DFT results

orthorhombic Cs2Co3S4 (cesium cobalt sulfide) (Ibam) by r2SCAN → K/μ 1.71, longitudinal speed of sound 3.75 km/s, shear-wave speed cs 2.15 km/s, vm 2.39 km/s, Debye temperature (ΘD) 244 K, κL,min 0.53 W/(m K)
orthorhombic TeO2 (Ima2) by r2SCAN → K/μ 1.42, longitudinal speed of sound 3.55 km/s, shear-wave speed cs 2.14 km/s, vm 2.37 km/s, Debye temperature (ΘD) 275 K, κL,min 0.66 W/(m K); vs experiment: TeO2 (P41212): transverse speed of sound = 0.617 km/s (slow shear wave); TeO2 (P43212): mean speed of sound = 1.907 km/s (single crystal, 303 K); TeO2 (tetragonal, P41212): longitudinal speed of sound = 3.472 km/s (293 K, Hill average from single-crystal constants, ultrasonic pulse), Debye temperature = 232 K (single crystal, from elastic constants extrapolated to 0 K, ultrasonic elastic constants)
hexagonal YCrGe3 (yttrium chromium germanide) (P63/mmc) by r2SCAN (remark: metallic, and in good metals electrons carry most of the heat) → K/μ 1.92, longitudinal speed of sound 4.75 km/s, shear-wave speed cs 2.63 km/s, vm 2.93 km/s, Debye temperature (ΘD) 330 K, κL,min 0.80 W/(m K)
orthorhombic Y2FeO5 (yttrium iron oxide) (Pnma) by r2SCAN+U → K/μ 2.38, longitudinal speed of sound 6.88 km/s, shear-wave speed cs 3.57 km/s, vm 4.00 km/s, Debye temperature (ΘD) 503 K, κL,min 1.4 W/(m K)